* tetragonal InY₂La [P4/mmm, No. 123]: r2SCAN+D3(BJ)-ATM average DOS within approximately ±0.2 eV of the Fermi level 0.941 states/eV per atom, average Fermi velocity 3.161 10⁵ m/s
* orthorhombic Pt₃Ag [Pmmm, No. 47]: LDA average DOS within approximately ±0.2 eV of the Fermi level 1.273 states/eV per atom, average Fermi velocity 3.051 10⁵ m/s
* tetragonal W₂NbZrGe₂ [P4mm, No. 99], keeping the ZrNbV₂Ge₂ lattice: HSE06 average DOS within approximately ±0.2 eV of the Fermi level 0.383 states/eV per atom
* tetragonal W₃TiTa [I4mm, No. 107]: rev-vdW-DF2 average DOS within approximately ±0.2 eV of the Fermi level 0.903 states/eV per atom
* trigonal VNb₃Si₂C₂ [P3m1, No. 156]: HSE06 average DOS within approximately ±0.2 eV of the Fermi level 0.267 states/eV per atom
* SrNi2Si [R-3m]: LDA average DOS within approximately ±0.2 eV of the Fermi level 0.604 states/eV per atom, average Fermi velocity 4.918 10⁵ m/s
* Pd (palladium), +0.75% (111) biaxial strain: r2SCAN average DOS within approximately ±0.2 eV of the Fermi level 2.148 states/eV per atom, average Fermi velocity 2.929 10⁵ m/s, Drude plasma energy ħω_p averaged over directions 7.313 eV, basal-plane Drude plasma energy ħω_p 7.218 eV, c-axis Drude plasma frequency 7.501 eV, direction-averaged ρλ 4.475 10⁻¹⁶ Ω m² [measured: unstrained Pd (Fm-3m): plasma energy = 5.46 eV (Drude fit by eye to infrared optical constants), plasma energy = 6.5 eV (crystalline, Drude range up to 0.16 eV, damping 0.16 eV, optical)]
* tetragonal RuNbTa₂ [P4/mmm, No. 123]: SCAN average DOS within approximately ±0.2 eV of the Fermi level 0.469 states/eV per atom, average Fermi velocity 5.995 10⁵ m/s
* tetragonal Ca₂HgNBi [P4/mmm, No. 123]: TM average DOS within approximately ±0.2 eV of the Fermi level 0.289 states/eV per atom
* cubic ZnNiAs [F-43m, No. 216]: r2SCAN average DOS within approximately ±0.2 eV of the Fermi level 0.435 states/eV per atom, average Fermi velocity 6.751 10⁵ m/s, Drude plasma energy ħω_p averaged over directions 6.302 eV, direction-averaged ρλ 9.330 10⁻¹⁶ Ω m²
* rhombohedral SnAg₅ [R32, No. 155], +3.6% (10-10) biaxial strain: HSE12s (remark: doubtful: the k-mesh, or the interpolation on it, may be too coarse) average DOS within approximately ±0.2 eV of the Fermi level 0.211 states/eV per atom
* ZrNi2Si2 [I4/mmm], -2.25% biaxial strain in the (110) plane: r2SCAN average DOS within approximately ±0.2 eV of the Fermi level 0.530 states/eV per atom, energy relative to the unstrained structure 14.55 meV atom⁻¹, mean in-plane stress σ∥ (positive = tensile) -7.664 GPa
* ZrTiAs2 [P-3m1]: r2SCAN-L average DOS within approximately ±0.2 eV of the Fermi level 0.761 states/eV per atom
* orthorhombic FeAl (iron monoaluminide) [Imma, No. 74], +3% biaxial (001) strain at constant perpendicular cell length: LDA average DOS within approximately ±0.2 eV of the Fermi level 0.846 states/eV per atom, average Fermi velocity 2.840 10⁵ m/s, spin polarization near the Fermi level -47.25 %, max. atomic spin moment ms 1.941 Bohr magnetons [measured: unstrained FeAl (Pm-3m): ordered moment = 0 μB (for Fe)]
* monoclinic PtCoSe₄ [P2/m, No. 10], uniaxial strain ε = +1.5% along [010]: PBEsol average DOS within approximately ±0.2 eV of the Fermi level 0.341 states/eV per atom
* rhombohedral NbHfPb₂O₆ [R3m, No. 160]: HSE06 (remark: doubtful: a missing or small moment may come from starting with too little spin, or none) average DOS within approximately ±0.2 eV of the Fermi level 0.403 states/eV per atom
* cubic Sc₃Ge [Pm-3m, No. 221]: mBEEF average DOS within approximately ±0.2 eV of the Fermi level 1.860 states/eV per atom, average Fermi velocity 2.055 10⁵ m/s
* orthorhombic Pt₄VMnMo₂ [Cmmm, No. 65]: PBEsol average DOS within approximately ±0.2 eV of the Fermi level 0.779 states/eV per atom, spin polarization near the Fermi level 9.30 %, Voigt–Reuss–Hill shear modulus 145.5 GPa, modulus of elasticity (Hill average) 370.3 GPa, max. atomic spin moment ms 2.861 Bohr magnetons, isotropic Poisson ratio (VRH) 0.272
* WTiSiGe3 [Amm2]: PBEsol average DOS within approximately ±0.2 eV of the Fermi level 0.386 states/eV per atom, Voigt–Reuss–Hill shear modulus 130.5 GPa, modulus of elasticity (Hill average) 309.8 GPa, Drude plasma energy ħω_p averaged over directions 4.915 eV, direction-averaged ρλ 13.37 10⁻¹⁶ Ω m², isotropic Poisson ratio (VRH) 0.187
* tetragonal CoIrW₂ [P4/mmm, No. 123], keeping the W₂IrRh lattice: BEEF-vdW average DOS within approximately ±0.2 eV of the Fermi level 0.680 states/eV per atom, average Fermi velocity 4.578 10⁵ m/s, Drude plasma energy ħω_p averaged over directions 5.731 eV, basal-plane Drude plasma energy ħω_p 6.172 eV, c-axis Drude plasma frequency 4.729 eV, direction-averaged ρλ 8.988 10⁻¹⁶ Ω m²
* tetragonal RuYLa₂Sr [P4/mmm, No. 123]: HISS+SOC average DOS within approximately ±0.2 eV of the Fermi level 0.734 states/eV per atom
* VAu [P4/nmm], on the lattice of TiAu: LDA average DOS within approximately ±0.2 eV of the Fermi level 1.318 states/eV per atom, average Fermi velocity 2.103 10⁵ m/s, spin polarization near the Fermi level 10.78 %, max. atomic spin moment ms 0.361 Bohr magnetons
* orthorhombic AlAgMoTi [Pmmm, No. 47]: LDA average DOS within approximately ±0.2 eV of the Fermi level 0.545 states/eV per atom, average Fermi velocity 3.190 10⁵ m/s
* hexagonal AlCu₂Sr [P6₃/mmc, No. 194]: PBEsol average DOS within approximately ±0.2 eV of the Fermi level 0.468 states/eV per atom, Voigt–Reuss–Hill shear modulus 27.45 GPa, modulus of elasticity (Hill average) 71.15 GPa, second-order elastic constant C11 138.5 GPa, second-order elastic constant C12 53.00 GPa, second-order elastic constant C13 20.43 GPa
* LaCu2Ag3 [P6/mmm]: r2SCAN+rVV10 average DOS within approximately ±0.2 eV of the Fermi level 0.653 states/eV per atom
* CdO [Fm-3m]: LDA average DOS within approximately ±0.2 eV of the Fermi level 0.228 states/eV per atom, average Fermi velocity 2.430 10⁵ m/s
* rhombohedral Rh₄Pt₃Ir [R-3m, No. 166]: LDA average DOS within approximately ±0.2 eV of the Fermi level 1.462 states/eV per atom
* cubic MnSi₄ [Im-3m, No. 229]: OFR2 average DOS within approximately ±0.2 eV of the Fermi level 0.545 states/eV per atom, spin polarization near the Fermi level -21.68 %, max. atomic spin moment ms 1.310 Bohr magnetons
* WFeCoSi [F-43m], on the lattice of NbFeCoSi: PBEsol+SOC average DOS within approximately ±0.2 eV of the Fermi level 0.951 states/eV per atom, max. atomic spin moment ms 1.292 Bohr magnetons, maximum absolute m_orb over all atomic sites 0.066 Bohr magnetons
* tetragonal RuCoSrGe₂ [I-4m2, No. 119]: r2SCAN average DOS within approximately ±0.2 eV of the Fermi level 0.491 states/eV per atom, Drude plasma energy ħω_p averaged over directions 3.382 eV, basal-plane Drude plasma energy ħω_p 2.846 eV, c-axis Drude plasma frequency 4.257 eV, direction-averaged ρλ 18.30 10⁻¹⁶ Ω m², (ρλ)_ab 23.44 10⁻¹⁶ Ω m²
* ZnCu2 [Fd-3m]: HSE12s average DOS within approximately ±0.2 eV of the Fermi level 0.306 states/eV per atom
* L12 PtCo₃: PBEsol average DOS within approximately ±0.2 eV of the Fermi level 1.197 states/eV per atom, average Fermi velocity 3.318 10⁵ m/s, spin polarization near the Fermi level -64.70 %, Voigt–Reuss–Hill shear modulus 113.4 GPa, modulus of elasticity (Hill average) 293.3 GPa, second-order elastic constant C11 322.7 GPa